First-principles data

[PET-OMat-S (machine-learned potential)] L12 NbRu3 (space group Pm-3m), -1.6% biaxial strain in the (111) plane (remark: without LO-TO splitting): ω_max(Γ) = 218 cm-1
[PET-OMAD-S (machine-learned potential)] PdAg (space group Pmmn, orthorhombic) (remark: without LO-TO splitting): ω_max(Γ) = 204 cm-1
[r²SCAN] Cs5CuSb2 (space group R-3m, rhombohedral): conduction-band effective mass = 0.23 m₀
[PBEsol] Cd4ZnHgSe6 (space group P1, triclinic) (remark: doubtful: the gap is so narrow that the bands may be inverted): mh* (harmonic average over directions) = 0.086 m₀
[PBEsol] Pd7Ga (space group Fm-3m, cubic): ρ(300 K) = 17.7 μΩ·cm
[LDA] TaNi5 (space group Cmmm, orthorhombic): calculated band-gap energy = 0.00 eV
[HSE06] NaI2 (space group C2/m, monoclinic): calculated smallest direct gap = 2.939 eV
[AM05] ordered ScSe0.5S0.5 (space group R-3m, rhombohedral): formation enthalpy = -1.78 eV/atom
[PBEsol] ZnSiN2 (space group I-42d), +1% biaxial strain in the (001) plane: V/N = 10.3 Å³ per atom
[HISS] Mo2IrNi (space group Pmm2, orthorhombic): electronic density of states near the Fermi level (within about 0.2 eV) = 0.527 states/eV per atom, ⟨vF⟩ = 5.395 10⁵ m/s, arithmetic mean of the Voigt and Reuss shear moduli = 138.2 GPa, Young's modulus (Voigt–Reuss–Hill average) = 363.1 GPa, Poisson's ratio from the Hill-averaged bulk and shear moduli = 0.314, polycrystalline longitudinal elastic wave velocity vl = 6.136 km s⁻¹
[r²SCAN] As2Te2Se (space group P21/m, monoclinic): V/N = 28.8 Å³ per atom
[r2SCAN+rVV10] InCrO2 (space group R-3m, rhombohedral): magnetic moment = 0.75 Bohr magnetons per atom
[mBEEF] Pb2TiZrO6 (space group P4mm, tetragonal) (remark: doubtful: it relaxed to a cell whose proportions differ from the given one's by over 8%): formation enthalpy = -2.59 eV/atom
[LDA] WNi4 (space group I4/m, tetragonal): formation enthalpy = -0.15 eV/atom
[AM05] HfFe5S6 (space group P-31m) (remark: not the ground state): electronic density of states near the Fermi level (within about 0.4 eV) = 1.003 states/eV per atom, spin polarisation of the electronic states near the Fermi level = -29.62 %, largest local magnetic moment (spin contribution) = 2.757 μB
[PBEsol] LuIr (space group P63/mmc, hexagonal): V/N = 21.1 Å³ per atom; vs measured: LuIr (Pm-3m): volume = 18.46 Å³/atom (diffraction)